crystal & symmetry & case & experimental value & theory & remark & result \\
\hline
AsCs$_{2}$Te$_{3}$ & P2$_{1}$/c & neutral V$_{As}$ center, 24-atom simulation cell & - & r2SCAN+D3(BJ) & - & M$_{tot}$ per cell 1 μ_B; highest spin moment of any atom 0.185 μ_B \\
Al$_{6}$As$_{5}$P & C2 & neutral V$_{Al}$ center (site 1 of 3), 48-atom simulation cell & - & DFT (PBEsol) & doubtful: the moment doesn't fit the electron count, so bands are partly filled on this k-mesh & M$_{tot}$ per cell 1.611 μ_B; highest spin moment of any atom 0.222 μ_B \\
cubic boron arsenide & F$\bar{4}$3m & P$_{B}$ center, 1 in every 27 substituted & undoped BAs (cubic (zinc blende), F-43m): band gap = 1.82 eV (single crystal, 300 K, UV-visible absorption) & hybrid DFT (HSE06) & - & calculated maximum gap around the Fermi energy 1.115 eV; calculated HOMO-LUMO energy gap ΔE$_{HL}$ 0.000 eV \\
BaMgPb & P4/nmm & - & - & DFT-LDA & - & DOS near E$_{F}$ (about ±0.4 eV) 0.302 states/eV per atom \\
GdPtSi(110) surface & I4$_{1}$md & film 7.2 angstroms in thickness & - & HISS & - & total magnetic moment per atom 2.44 μ_B/atom \\
Al$_{3}$CuPd$_{4}$ & P4/mmm & - & - & hybrid DFT (HSE06) & doubtful & DOS near E$_{F}$ (about ±0.2 eV) 0.270 states/eV per atom \\
manganese selenide & I$\bar{4}$m2 & - & - & DFT (PBEsol) & - & highest spin moment of any atom 4.014 μ_B \\
AgMo$_{7}$ & C2/m & - & - & DFT (r2SCAN) & - & unit-cell parameter a 5.476 Å; lattice constant b 8.907 Å; c 5.485 Å \\